Calculated properties

1. orthorhombic SrCaSn (101) surface in Pnma, orthorhombic, outermost layer SrSn, subsurface Sr, from the bulk band edges: r2SCAN ionisation energy 3.07 eV
2. triclinic C₁₀H₈N₁₄Zn (010) surface in P-1, triclinic, outermost layer N (out of 3 N), subsurface N (out of HN₂), a half layer of H, HN (out of HN₂), 2 N (out of 3 N) and H, from the bulk band edges: HSE06 ionisation energy 6.15 eV
3. Mg2C in Fm-3m, (110) surface, ending in half a plane of Mg2C over Mg2C, from the bulk band edges: HSE06 ionisation energy 4.06 eV
4. rhombohedral BaNb₂V₂O₁₁ (01-12) surface in R-3m, rhombohedral, outermost layer a half layer of O, subsurface O, from the bulk band edges: r2SCAN ionisation energy 9.09 eV
5. monoclinic SrYBS₄ (010) surface in P2₁/m, monoclinic, outermost layer S, subsurface SrYBS₂, from the bulk band edges: r2SCAN ionisation energy 5.85 eV
6. post-perovskite CaSnO₃ (001) surface, outermost layer CaO, subsurface O, from the bulk band edges: r2SCAN ionisation energy 5.47 eV [measured: CaSnO3 (Pnma): ionisation energy = 8.207 eV (film, 17 nm, in situ UPS)]
7. orthorhombic SrMgF₄ (100) surface in Cmcm, orthorhombic, outermost layer SrMgF₄, subsurface SrMgF₄, from the bulk band edges: r2SCAN ionisation energy 7.55 eV
8. aeschynite-type YCrWO₆ (001) surface, outermost layer a half layer of YO₂, subsurface O, from the bulk band edges: HSE06 ionisation energy 6.62 eV
9. Fe2TeO6 in P42/mnm, (100) surface, ending in 3 O over Fe2Te, from the bulk band edges: HSE06 ionisation energy 9.18 eV
10. melilite-type Na₂LiBe₂F₇ (110) surface, outermost layer a half layer of Li, subsurface 2 F, from the bulk band edges: r2SCAN ionisation energy 8.80 eV
11. orthorhombic Ba₃SiS₅ (010) surface in Pnma, orthorhombic, outermost layer Ba, subsurface S, from the bulk band edges: HSE06 ionisation energy 3.79 eV
12. Cu2GaAlO4 in P-3m1, (11-20) surface, ending in Cu2GaAlO4 over Cu2GaAlO4, from the bulk band edges: HSE06 ionisation energy 5.47 eV
13. HT-K₂LiAlF₆ (11-20) surface, outermost layer 2 F, subsurface K₂LiAlF₂, from the bulk band edges: r2SCAN ionisation energy 8.94 eV
14. rhombohedral Sr₃MgPtO₆ (01-12) surface in R-3c, rhombohedral, outermost layer a half layer of SrMg, subsurface O, from the bulk band edges: HSE06 ionisation energy 3.31 eV
15. zincospiroffite (Zn₂Te₃O₈), (111) surface plane, outermost layer Te, subsurface ZnO₃, from the bulk band edges: HSE06 ionisation energy 7.03 eV
16. Rb2PtC2 in P-3m1, (21-30) surface, ending in Rb over PtC2, from the bulk band edges: r2SCAN ionisation energy 2.65 eV
17. BaLa2ZnS5 in I4/mcm, (112) surface, ending in half a plane of Zn2S2 over S, from the bulk band edges: r2SCAN ionisation energy 5.62 eV
18. monoclinic Ca₂Sb₂O₂Se₃ (110) surface in C2/m, monoclinic, outermost layer Se, subsurface SbO, from the bulk band edges: HSE06 ionisation energy 4.37 eV
19. monoclinic BaNbF₇ (001) surface in P2₁/m, monoclinic, outermost layer F, subsurface F, from the bulk band edges: r2SCAN ionisation energy 9.80 eV
20. AuGaO2 in R-3m, (01-12) surface, ending in O over AuGa, from the bulk band edges: r2SCAN ionisation energy 5.05 eV
21. cubic Rb₂KBiF₆ (100) surface in Fm-3m, cubic, outermost layer KBiF₄, subsurface F, from the bulk band edges: r2SCAN ionisation energy 4.38 eV
22. Sr3Ge2As4 in P21/c, (10-1) surface, ending in Ge over GeAs, from the bulk band edges: HSE06 ionisation energy 4.17 eV
23. gamma-InSe (0001) surface, outermost layer Se, subsurface In, from the bulk band edges: r2SCAN+rVV10 ionisation energy 5.50 eV
24. rhombohedral Y₆IrO₁₂ (0001) surface in R-3, rhombohedral, outermost layer 3 O, subsurface 3 O and 3 Y, from the bulk band edges: r2SCAN ionisation energy 6.06 eV
25. pseudocubic Si₃P₄ (100) surface in P-43m, cubic, outermost layer 2 P, subsurface 2 Si, from the bulk band edges: r2SCAN ionisation energy 5.76 eV
26. monoclinic CoSF (101) surface in P2/m, monoclinic, outermost layer F, subsurface S, from the bulk band edges: r2SCAN ionisation energy 6.76 eV
27. SrCaSiO4 in P21/m, (010) surface, ending in O over SrCaSiO2, from the bulk band edges: r2SCAN ionisation energy 7.05 eV
28. Cu2ZnSiSe3S in Cm, (11-1) surface, ending in half a plane of Zn over Se, from the bulk band edges: r2SCAN ionisation energy 4.89 eV
29. triclinic Dy₂Cu(SO₄)₂(TeO₃)₂ (010) surface in P-1, triclinic, outermost layer O, subsurface O and Te, from the bulk band edges: HSE06 (remark: 4f levels left out) ionisation energy 8.34 eV
30. trigonal Sr₃MnSn₂O₉ (10-10) surface in P-3m1, trigonal, outermost layer a half layer of O, subsurface SrMnO, from the bulk band edges: r2SCAN+U ionisation energy 6.24 eV
31. BaAg2SnTeSe3 in P1, (-111) surface, ending in Se over Se and AgSn, from the bulk band edges: HSE06 ionisation energy 4.89 eV
32. orthorhombic ordered Hg₀.₅Zn₀.₅Te (010) surface in Pmc2₁, orthorhombic, outermost layer HgTe, subsurface Zn, from the bulk band edges: HSE06 ionisation energy 5.34 eV